DFT (PBEsol) predicts that CdSrO2 [R-3m] (remark: without LO-TO splitting) has a top optical phonon of 428 cm⁻¹.

DFT-LDA gives B1 lead(II) sulfide (remark: without LO-TO splitting) a top optical phonon of 80 cm⁻¹. Experimentally, PbS (Fm-3m) has a highest zone-centre phonon of 65 cm⁻¹ (at 300 K).

DFT-LDA gives KS8 [I4/mmm] (remark: without LO-TO splitting) a top optical phonon of 682 cm⁻¹.

DFT (PBEsol) gives calcium peroxide [C2/c] (uniaxially strained by +3% along [010]) (remark: without LO-TO splitting) a top optical phonon of 886 cm⁻¹.

DFT (PBEsol) gives TlY2CsSe4 [P-6m2] (remark: without LO-TO splitting) a top optical phonon of 224 cm⁻¹.

HSE06 hybrid DFT predicts that wurtzite MnO [P63mc] (remark: not the ground state; without LO-TO splitting) has a top optical phonon of 468 cm⁻¹. In experiments on MnO (rhombohedrally distorted rock salt, type-II antiferromagnetic, Fm-3m), the highest zone-centre phonon is 293.6 cm⁻¹ (single crystal, 4.3 K, inelastic neutron scattering).

PET-MAD-S 1.6 (machine-learned potential) predicts that Ti6Ga2C [P4/mmm] (-2% uniaxial strain along [001]) (remark: without LO-TO splitting) has a top optical phonon of 694 cm⁻¹.

Stillinger-Weber (force field) gives Cd3ZnSe3Te [Pm] (-1.6% biaxial strain in the (010) plane) (remark: without LO-TO splitting) a top optical phonon of 307 cm⁻¹.

CHGNet 0.3.0 (machine-learned potential) gives TiAl3-type Pd3Ta ((001) plane strained biaxially by +1.5%) (remark: without LO-TO splitting) a top optical phonon of 143 cm⁻¹.

HSE06 hybrid DFT predicts that B2PAs [Pmc21] (+2.4% biaxial strain in the (001) plane, other dimensions held) (remark: without LO-TO splitting) has a top optical phonon of 770 cm⁻¹.

DFT (PBEsol) predicts that Ti2Ba3Se6 [I4/mmm] (remark: without LO-TO splitting) has a top optical phonon of 288 cm⁻¹.

MACE-MPA-0 (machine-learned potential) predicts that AlGa2P2Sb [Imm2] (remark: without LO-TO splitting) has a top optical phonon of 404 cm⁻¹.